First-principles data

Q: What does MACE-MPA-0 (machine-learned potential) give for K2CsNbO4 (space group I-4)?
A: The formation energy is -2.25 eV atom⁻¹.

Task: estimate the HSE06 result for HgWN2 (space group P63/mmc).
Answer: calculated E_gap 0.00 eV

Task: estimate the r2SCAN result for Hf2Ti2O (space group P4/mmm) (ε_[110] = +2%, uniaxial).
Answer: density of states N(E) averaged over approximately E_F ± 0.2 eV 0.698 states/eV per atom, elastic strain energy 4.331 meV/atom and longitudinal stress in uniaxial tension (+) or compression (−) 4.363 GPa

Task: estimate the PBEsol result for Ta4CP (space group C2/m).
Answer: formation energy -0.44 eV atom⁻¹

Task: estimate the r2SCAN result for 4H-Cu.
Answer: calculated density 9.194 g/cm^3, mean nearest-neighbour distance 2.526 Å, lattice constant a 2.526 Å, unit-cell parameter c 8.312 Å and min. NN distance for Cu 2.526 Å
Experimentally, Cu (cubic, Fm-3m) has a density of 8.93 g/cm³ (298 K).

Q: What does HSE06 give for HfAl2Mn3 (space group P4/mmm)?
A: The density of states N(E) averaged over approximately E_F ± 0.2 eV is 0.398 states/eV per atom, the spin polarization near the Fermi level is -37.48 % and the maximum site-projected spin moment is 4.139 μ_B.

Q: What does r²SCAN+D4 give for MgAsO3 (space group R-3)?
A: The volume is 10.4 Å3/atom.

Q: What does PBE0 give for FeO2 (space group P4_2nm) (ε_[100] = +0.8%, uniaxial)?
A: The calculated E_gap is 1.95 eV.

Q: What does LDA give for SrCaSn3O8 (space group Cm)?
A: The electron effective mass is 0.35 m_e.

Task: estimate the r2SCAN result for HfZrCu (space group P4/mmm).
Answer: formation energy -0.15 eV atom⁻¹

Q: What does r2SCAN give for ZrSiO4 (space group I41/amd) (-1% biaxial strain in the (110) plane)?
A: The volume is 10.9 Å3/atom.
In experiments on unstrained ZrSiO4 (I41/amd), the volume is 10.90 Å³/atom (diffraction).

Q: What does HSE06 give for InGa2P2As (space group I-4m2) (+1.2% (001) biaxial strain)?
A: The calculated minimum direct band gap is 1.516 eV.

Task: estimate the EAM (force field) result for Ti2Pt3 (space group C2/m) (remark: without LO-TO splitting).
Answer: ω_max(Γ) 284 cm^-1

Task: estimate the PET-OMAD-S (machine-learned potential) result for VGeSb (space group I4mm) (keeping the VGeAs lattice).
Answer: lowest zone-center optical phonon frequency (negative if imaginary) 203.1 cm^-1

Task: estimate the PET-OMat-S (machine-learned potential) result for Sr2AgAs (space group R-3m).
Answer: formation energy -0.70 eV atom⁻¹

Q: What does PET-OMAD-S (machine-learned potential) give for Ge3HfO8 (space group P2/m)?
A: The polycrystalline shear modulus in the Voigt-Reuss-Hill approximation is 119.2 GPa, the Hill-averaged Young's modulus is 303.9 GPa, the polycrystalline Poisson's ratio ν (Hill average) is 0.274, the longitudinal sound speed in the polycrystalline material is 7.320 km s⁻¹, the aggregate shear-wave velocity V_S is 4.083 km s⁻¹ and the θ_D from elastic constants is 625.2 K.